We ran r²SCAN on tetragonal NbVO₅ (niobium vanadium oxide) [I4̄, No. 82] and found that its volume is 14 Å³/atom.

We ran r²SCAN on monoclinic Y₂PtO₅ (yttrium platinum oxide) [C2/m, No. 12] and found that its volume is 14 Å³/atom.

When Nb6Mn6Si4BAs [P-62m] is calculated with r²SCAN, the volume is 14 Å³/atom.

When monoclinic Fe₃TaSe₅ (iron tantalum selenide) [Pm, No. 6] is calculated with r2SCAN+rVV10, the volume is 22 Å³/atom.

We ran r²SCAN on triclinic Cu₂₉MgO₂₄(AsO₄)₄ [P1̄, No. 2] and found that its volume is 11 Å³/atom.

We ran HSE on GaAlS3 [Pnma] and found that its volume is 21 Å³/atom.

We ran r²SCAN on monoclinic PdRuO₂ (palladium ruthenium oxide) [C2/m, No. 12] (no spin) and found that its volume is 11 Å³/atom.

We ran r²SCAN on monoclinic Zn₃Fe₂GeS₈ [Pc, No. 7] and found that its volume is 21 Å³/atom.

We ran r²SCAN on monoclinic Li₄C₃ (lithium carbide) [C2/m, No. 12] and found that its volume is 10 Å³/atom.

We ran r2SCAN+rVV10 on monoclinic MnCuZnP₂ (manganese copper zinc phosphide) [P2₁/c, No. 14] and found that its volume is 13 Å³/atom.

We ran r2SCAN+rVV10 on monoclinic La₂MgPtSe₅ (lanthanum magnesium platinum selenide) [P2₁/c, No. 14] and found that its volume is 25 Å³/atom.

We ran r2SCAN+rVV10 on orthorhombic TaCo₂As₃ (tantalum cobalt arsenide) [Pmn2₁, No. 31] and found that its volume is 15 Å³/atom.

When monoclinic Na₂Ca₄Ni₃ScO₁₂ [C2, No. 5] is calculated with r²SCAN, the volume is 11 Å³/atom.

When triclinic Mg(CF₄)₃(PF₆)₂ [P1, No. 1] is calculated with r2SCAN+rVV10, the volume is 13 Å³/atom.

When triclinic Sr₂TiSiO₆ [P1̄, No. 2] is calculated with r²SCAN, the volume is 15 Å³/atom.

We ran r2SCAN+rVV10 on cubic Mn₂NbSi (manganese niobium silicide) [Fm3̄m, No. 225] and found that its volume is 12 Å³/atom.

We ran r2SCAN+rVV10 on triclinic PtIn₂Se₅ (platinum indium selenide) [P1̄, No. 2] and found that its volume is 25 Å³/atom.

When monoclinic Sn₂VO₃(BO₃) [P2₁, No. 4] is calculated with r2SCAN+rVV10, the volume is 16 Å³/atom.

We ran r2SCAN+rVV10 on wurtzite GaN [P63mc] and found that its volume is 11 Å³/atom. When it is measured, the volume is 11.52 Å³/atom (diffraction).

We ran r²SCAN on ZrFe5Ge [P63/mmc] and found that its volume is 14 Å³/atom.

We ran r²SCAN on monoclinic SrRuO₄ (strontium ruthenium oxide) [P2₁/c, No. 14] and found that its volume is 14 Å³/atom.

We ran r²SCAN on Re4IrC [Pmm2] and found that its volume is 13 Å³/atom.

When SrSc3As3 [R-3c] is calculated with r²SCAN, the volume is 23 Å³/atom.

We ran r2SCAN+rVV10 on monoclinic MgNb₂RuSe₆ (magnesium niobium ruthenium selenide) [Pm, No. 6] and found that its volume is 20 Å³/atom.

We ran r²SCAN on zavaritskite (BiOF) and found that its volume is 14 Å³/atom. Experiment gives it a volume of 14.66 Å³/atom (diffraction).

When tetragonal SiTeSe [I4₁/acd, No. 142] is calculated with r2SCAN+rVV10, the volume is 30 Å³/atom.

We ran r2SCAN+rVV10 on hexagonal NiCu₄P₂ (nickel copper phosphide) [P6₃cm, No. 185] and found that its volume is 12 Å³/atom.

We ran r²SCAN on monoclinic Nb₅Si₂ (niobium silicide) [C2/c, No. 15] and found that its volume is 17 Å³/atom.

We ran r²SCAN on tetragonal ScCr₂Si₂ (scandium chromium silicide) [I4/mmm, No. 139] and found that its volume is 16 Å³/atom.

We ran r²SCAN on orthorhombic CsK₂CuGe₄ (cesium potassium copper germanide) [Pnma, No. 62] and found that its volume is 30 Å³/atom.

We ran DFT-LDA on hexagonal NaPtBi intermetallic [P6₃/mmc, No. 194] and found that its volume is 20 Å³/atom.

We ran r2SCAN+rVV10 on orthorhombic TeF₂ [Pnn2, No. 34] and found that its volume is 17 Å³/atom.